DFT results

Task: estimate the DFT-r2SCAN result for stannite Cu2ZnGeS4 (I-42m).
Answer: single-crystal elastic constant C33 113.4 GPa, single-crystal elastic constant C44 51.43 GPa, polycrystalline Poisson's ratio ν (Hill average) 0.306, v$_L$ (polycrystal) 5.488 km/s, shear sound speed (polycrystalline) 2.901 km/s and Θ$_D$ (elastic) 364.9 K
Measurements on Cu2ZnGeS4 (I-42m) find a Debye temperature of 340 K (polycrystal, from elastic constants, from ultrasonic pulse-echo speeds of sound).

Task: estimate the DFT-PBEsol result for Y$_4$AgHg$_2$Ga (R$\bar{3}$m).
Answer: single-crystal elastic constant C33 127.5 GPa, single-crystal elastic constant C44 25.66 GPa, polycrystalline Poisson's ratio ν (Hill average) 0.326, v$_L$ (polycrystal) 3.726 km/s, shear sound speed (polycrystalline) 1.895 km/s and Θ$_D$ (elastic) 220.2 K